Simulation summary

With PBEsol, we obtain for the (11-20) hexagonal SrHOBr surface (P63mc, No. 186) (4.1 Å thick film) a CBM depth below vacuum of 2.0 eV.
With SOGGA, we obtain for the (11-20) rhombohedral CdIn4As4Se surface (R3m, No. 160) (4.3 Å thick film) a CBM depth below vacuum of 3.6 eV.
Calculations on the (010) monoclinic Cd3O2Cl2 surface (P21/c, No. 14) (10.1 Å thick film) with rMGGAC yield a CBM depth below vacuum of 4.3 eV.
Calculations on the (11-20) trigonal RbLi2AcBi2 surface (P-3m1, No. 164) (9.8 Å thick film) with HSE06 yield a CBM depth below vacuum of 2.5 eV.
With PBEsol+D3, we obtain for the (10-10) rhombohedral SrMgSe2 surface (R-3m, No. 166) (9.5 Å thick film) (remark: doubtful: the cells may differ in a second way, such as a distortion that only some of them made, so their differences needn't come from the stated change) a CBM depth below vacuum of 3.4 eV.
With PBEsol, we obtain for the (110) surface of γ-CuI (F-43m) (12.6 Å film) a CBM depth below vacuum of 3.1 eV. In experiments on CuI (F-43m), the electron affinity is 3 eV.
Calculations on the (10-10) hexagonal BaTlSb surface (P63mc, No. 186) (12.6 Å thick film) with PBEsol yield a CBM depth below vacuum of 2.9 eV.
With HSE12, we obtain for the (110) monoclinic Ba2Sn3O8 surface (C2/m, No. 12) (17.1 Å thick film) a CBM depth below vacuum of 2.1 eV.
With GAM, we obtain for the (010) monoclinic SnGe4Si surface (Cm, No. 8) (4.1 Å layer with hydrogen surface passivation) a CBM depth below vacuum of 2.9 eV.
Calculations on the (100) orthorhombic CdHg2SSe2 surface (Cmc21, No. 36) (19.2 Å thick film) with PBEsol yield a CBM depth below vacuum of 5.0 eV.
Calculations on the (100) orthorhombic MgZnSe2 surface (Pmn21, No. 31) (8.2 Å thick film) with r2SCAN+D3(BJ) yield a CBM depth below vacuum of 3.4 eV.
With LDA, we obtain for the (001) tetragonal GaP surface (P42/mnm, No. 136) (7.7 Å thick film) a CBM depth below vacuum of 4.3 eV. When GaP (zincblende, F-43m) is measured, the electron affinity is 3.8 eV (298 K).
With HISS, we obtain for the (100) tetragonal Rb2NaMnF6 surface (I4/mmm, No. 139) (8.8 Å thick film) a CBM depth below vacuum of 3.3 eV.
Calculations on the (001) surface of BaSn2O3 (Imma) (10.3 Å film) with optPBE-vdW yield a CBM depth below vacuum of 3.1 eV.
Calculations on a (001)-oriented film of CsHg2GaSe4 (thickness ≈ 9 Å, indices referred to the ordered cell, Cd substituted for the outermost Hg) with r2SCAN yield a CBM depth below vacuum of 3.7 eV.
With r2SCAN+rVV10, we obtain for a sheet of YHBrI (P-3m1) (2 layers) a CBM depth below vacuum of 2.9 eV.
Calculations on the (100) monoclinic Ga6PAs5 surface (C2, No. 5) (11.9 Å thick film) with HSE12 yield a CBM depth below vacuum of 3.7 eV.
With HSE06, we obtain for the (100) tetragonal RbNaSe surface (P4/nmm, No. 129) (12.0 Å thick film) a CBM depth below vacuum of 1.8 eV.
Calculations on the (10-10) hexagonal SrTe surface (P63/mmc, No. 194) (4.0 Å thick film) with r2SCAN yield a CBM depth below vacuum of 2.5 eV. In experiments on SrTe (Fm-3m), the electron affinity is 2.4 eV (temperature dependence of conductivity and thermionic emission).
With HSE06, we obtain for the (110) cubic CsLiSeO4 surface (F-43m, No. 216) (14.4 Å thick film) a CBM depth below vacuum of 2.1 eV.
Calculations on the (110) orthorhombic BaYAgSe3 surface (Cmcm, No. 63) (8.1 Å thick film) with r2SCAN+rVV10 yield a CBM depth below vacuum of 2.8 eV.
Calculations on the (010) monoclinic Cs2PbSn2Te4 surface (C2/m, No. 12) (4.4 Å thick film) with r2SCAN yield a CBM depth below vacuum of 3.6 eV.
Calculations on the (010) monoclinic InAl2P2As surface (Cm, No. 8) (4.0 Å thick film) with MVS yield a CBM depth below vacuum of 3.5 eV.
With PBEsol, we obtain for the (11-20) surface of Ga3AlPSb3 (P3m1) (10.5 Å film) a CBM depth below vacuum of 4.0 eV.